{"compound": "NaCu2NbS4", "space_group": "Ama2", "method": "DD-r2SCANH with spin-orbit coupling", "calculated E_gap [eV]": 3.09}
{"compound": "Tl₂(OH)Cl", "space_group": "P2₁/m, no. 11", "method": "vdW-DF-cx", "bulk elastic modulus [GPa]": 19}
{"compound": "Cu₄TiTe₄", "space_group": "P-43m, no. 215", "method": "r2SCAN", "net spin moment [μ_B/atom]": 0.00}
{"compound": "NbSCl₂", "space_group": "C2, no. 5", "method": "HSE06", "calculated Eg^dir [eV]": 1.70}
{"compound": "Ga₂Se₃ (gallium sesquiselenide)", "space_group": "R3m, no. 160", "method": "r2SCAN", "r2SCAN high-frequency relative permittivity": 7.94, "expt.": "Ga2Se3 (phase not stated): electronic permittivity = 8.9"}
{"compound": "MgGa2Se4", "space_group": "R-3m", "method": "HSE06", "calculated E_gap [eV]": 1.26, "expt.": "band gap = 2.2 eV (290 K, optical absorption)"}
{"compound": "LiRaCl₃", "space_group": "Pm-3m, no. 221", "method": "HSE06", "calculated E_gap [eV]": 6.00}
{"compound": "YZrNbN3", "space_group": "R3m", "method": "r2SCAN+rVV10", "net spin moment [μ_B/atom]": 0.00}